Calculated properties

Crystal, Space group, lab value, Method, Result
RaNpO3, Imma, -, r²SCAN+U, magnitude of ms(Np) with SOC 2.48 Bohr magnetons
CsIO3, Pmn21, "CsIO3 (R3m): volume 20.37 Å³/atom (296 K, diffraction)", r²SCAN, V/N 20.6 A^3/atom
C4H4Br2O4, P21/c, -, r²SCAN+rVV10 shifted to the HSE06 gap, photon energy hν at the 1 per micron onset of direct absorption 5.26 eV; calculated onset energy in excess of the band gap Eg 0.29 eV; photon energy hν at the 10 per micron onset of direct absorption 5.52 eV; absorption coefficient at 589 nm from direct transitions 0.00 per μm; maximum theoretical PV efficiency for a 0.5-micrometer-thick absorber (direct absorption only) 0.0 %
Mn2Rh3Zn, Cmmm, -, r²SCAN, elastic modulus c44 113 GPa; elastic modulus c55 115 GPa; elastic modulus c66 37.6 GPa
Cu4NiSi2S7, P1, -, r²SCAN shifted to the HSE06 gap, long-wavelength refractive index 2.88; electronic dielectric constant 8.29; n at 589 nm 3.49; long-wavelength birefringence 0.101; refractive-index anisotropy at 589 nm 0.692; photon energy hν at the 1 per micron onset of direct absorption 1.61 eV
AsTeAt, P3m1, -, r²SCAN shifted to the HSE06 gap + SOC, long-wavelength refractive index 4.96; electronic dielectric constant 24.6; n at 589 nm 4.66; long-wavelength birefringence 1.093; refractive-index anisotropy at 589 nm 0.331; photon energy hν at the 1 per micron onset of direct absorption 0.79 eV
Hf2Ta3Ru, P63/mmc, -, r²SCAN, first-neighbor distance r(Ta–Ru) 2.66 Å; first-neighbor distance r(Hf–Ta) 3.07 Å
TmNi2SbO6, R3, -, r²SCAN+U, M_tot (excl. 4f) 0.00 μB per formula unit
La3Ag2Ga3, Cmcm, -, r²SCAN, ε2 at 3 eV excluding the intraband (Drude) term 8.7; ε2 at 5 eV excluding the intraband (Drude) term 7.8
Sr2MgAg3Ga4, P-4m2, -, r²SCAN, Fermi-level DOS projected onto Sr 4d orbitals (per eV per Sr atom) 0.55; Fermi-level DOS projected onto Ag 4d orbitals (per eV per Ag atom) 0.076; Fermi-level DOS projected onto Ga 4s orbitals (per eV per Ga atom) 0.050; Fermi-level DOS projected onto Ga 4p orbitals (per eV per Ga atom) 0.76
Ba2CeThO6, P21/c, -, r²SCAN shifted to the HSE06 gap + SOC, long-wavelength refractive index 1.98; electronic dielectric constant 3.93; n at 589 nm 2.02; long-wavelength birefringence 0.018; refractive-index anisotropy at 589 nm 0.019; Abbe's number 31
ordered RhGa0.2Al0.8, P4/mmm, -, r²SCAN, shear elastic modulus 109 GPa; E 280 GPa; Poisson's ratio 0.28; density ρ 8.67 g/cm3; bulk modulus 216 GPa; A^U 0.03
CeYP2, R-3m, -, r²SCAN, 450 nm reflectance 35 %; 550 nm reflectance 36 %; 633 nm reflectance 40 %; 650 nm reflectance 40 %
Ba2Cu3CmO6, P4/mmm, -, r²SCAN, formation energy per atom -2.06 eV per atom
Sb4O5F2, P21/c, -, r²SCAN+rVV10 shifted to the HSE06 gap, photon energy hν at the 1 per micron onset of direct absorption 4.29 eV; calculated onset energy in excess of the band gap Eg 0.43 eV; photon energy hν at the 10 per micron onset of direct absorption 4.59 eV; absorption coefficient at 589 nm from direct transitions 0.00 per μm; maximum theoretical PV efficiency for a 0.5-micrometer-thick absorber (direct absorption only) 0.0 %
Hf4N3S, P63/mmc, -, r²SCAN, zz component of the S electric-field-gradient tensor in its principal axis system 5.71 ×10²¹ V/m²; quadrupole asymmetry parameter for sulfur 0.00; magnitude of the S quadrupole coupling constant 9.58 MHz; position of the highest-frequency peak in the sulfur NQR spectrum 4.79 MHz